Calculated properties

Ca1 Ge1 O6 Sn2 (space group P4/mmm) by DFT-r2SCAN -> atomic volume 13 Å³ per atom
As1 Ga2 P1 (space group P-4m2), fixed Al2PAs cell by GW (G₀W₀@PBE) -> theoretical electronic band gap 1.8 eV; vs experimental value: unstrained GaP0.5As0.5 (alloy, F-43m): band gap = 2.05 eV
InGaAl2O6 (space group R3) by DFT-PBEsol -> minimum optical phonon frequency ω_min at the Γ point (imaginary modes negative) 157.4 1/cm, average high-frequency dielectric constant 3.954, directionally averaged long-wavelength refractive index 1.988, birefringence (n_e − n_o) -0.006
rocksalt NaBr (space group Fm-3m) by AM05 -> ε_s 7; vs experimental value: static permittivity = 6.4 (table mostly at 300 K)
Y3Mn2Bi3O14 (space group R-3m) by DFT-r2SCAN -> net magnetic moment μ 0.0 μB/atom
CsH2PO4 (space group P21/m), +1.12% shear strain between [001] and [010] by LAK (remark: doubtful) -> hole effective mass (harmonic mean over directions) 5.435 mₑ
Hg3 S2 Se1 (space group P3m1) by MACE-MPA-0 (machine-learned potential) -> bulk modulus B_0 45 GPa
PbSeO3 (space group P21/m) by r2SCAN+rVV10 -> atomic volume 16 Å³ per atom; vs experimental value: volume = 16.00 Å³/atom (diffraction)
ilmenite-type MgGeO3 (space group R-3) by HSEsol -> theoretical electronic band gap 5.4 eV; vs experimental value: MgGeO3 (Pbca): optical gap = 5.68 eV (polycrystal, 295 K, diffuse reflectance)
Cr1 N5 Nb4 (space group R-3m) by DFT (LDA) -> atomic volume 10 Å³ per atom
Na1 S2 Sn1 (space group Imma) by DFT-PBEsol -> heat of formation -0.7 eV/atom
Ge1 O3 Pb1 (space group Cm) by DFT (LDA) -> lattice constant a 13.62 Å, b lattice parameter 2.962 Å, c-axis lattice parameter 7.236 Å, mass density 7.609 g/cm³, average nearest-neighbour interatomic distance 1.909 Å, conventional unit cell angle β 101.4 degrees; vs experimental value: Ge1 O3 Pb1 (phase not stated): density = 6.54 g/cm³ (single crystal)
Lu1 O14 Ta2 Y5 (space group C2/m) by SevenNet-l3i5 (machine-learned potential) -> minimum optical phonon frequency ω_min at the Γ point (imaginary modes negative) -101.7 1/cm
Ga3 In1 Se3 Te1 (space group P3m1) by PBE+D3(BJ) -> lattice constant a 3.913 Å, c-axis lattice parameter 16.33 Å, mass density 5.280 g/cm³, average nearest-neighbour interatomic distance 2.544 Å, d_min(Te–first shell) 2.634 Å, distance from tellurium to the furthest atom in its first coordination sphere 2.634 Å
wurtzite InSb (space group P63mc), ε_[1-100] = +0.75%, uniaxial by DFT-PBEsol -> atomic volume 35 Å³ per atom; vs experimental value: unstrained InSb (F-43m): volume = 33.85 Å³/atom (diffraction)
Ag1 Sn1 (space group P-6m2), fixed AgAl cell by DFT-r2SCAN (remark: without LO-TO splitting) -> ω_max(Γ) 239 1/cm
Bi1 K1 O6 Sn2 (space group Fm-3m) by DFT-PBE -> bulk modulus B_0 146 GPa
NiFe (space group Pm-3m) by DFT-PBEsol -> net magnetic moment μ 1.7 μB/atom; vs experimental value: Fe0.5Ni0.5 (alloy, Fm-3m): saturation moment per atom = 1.69 μB (experimental value quoted from Swartzendruber et al.)
LiMnS2 (space group C2/m) by DFT-r2SCAN (remark: not the ground state) -> DOS within ~0.4 eV of E_F 0.279 states/eV per atom, largest single-site spin moment (m_max) 3.760 μ_B
ZrS3 (space group P21/m) by r2SCAN+D3(BJ) -> theoretical lowest direct band-gap energy E_dir 1.555 eV; vs experimental value: smallest direct gap = 2.57 eV (ZrSe3 type, single crystal, E perpendicular to b, optical absorption)
Cu2 Ga1 O8 Sc3 (space group R-3m) by DFT-r2SCAN -> atomic volume 11 Å³ per atom
bcc Li by PBEsol+SOC -> elastic modulus C44 10.81 GPa, ν_VRH 0.356; vs experimental value: C44 = 8.8 GPa (298 K, EBSD-coupled nanoindentation), Poisson's ratio = 0.359 (bcc)
TiS2 (space group P-3m1), +1.5% biaxial strain in the (0001) plane by PBE+D3(BJ) -> minimum optical phonon frequency ω_min at the Γ point (imaginary modes negative) 150.6 1/cm
Co1 Ni1 Ru1 (space group C2/m), ε_[010] = -1.5%, uniaxial by DFT-r2SCAN -> theoretical electronic band gap 0.0 eV
Cd3 Mn1 S4 (space group Pmm2) by r2SCAN+rVV10 -> effective mass of electrons 0.20 mₑ
Mg2NiCd2Zn (space group F222) by DFT-PBEsol -> DOS within ~0.4 eV of E_F 0.310 states/eV per atom
F8 Sn1 Ti1, 2D sheet, strained +2% along both in-plane axes by optB86b-vdW -> valence band maximum below the vacuum level 10.8 eV
C1 Si11 (space group Cm) by PET-OMat-S (machine-learned potential) -> atomic volume 18 Å³ per atom
BaSr2MgSn2O8 (space group P-3m1) by rigid-ion Morse (force field) -> atomic volume 16 Å³ per atom
Fe3 Mn1 O8 Zn2 (space group C2/m) by PBE+U -> net magnetic moment μ 0.1 μB/atom
Zn2SiO4-II, applied [110]–[001] shear of +2.25% by DFT-PBE -> energy difference ΔE with respect to the unstrained lattice 1.246 meV/atom, σ_shear 1.502 GPa
BaFe2ZrO6 (space group R3) by DFT-PBE -> theoretical electronic band gap 1.0 eV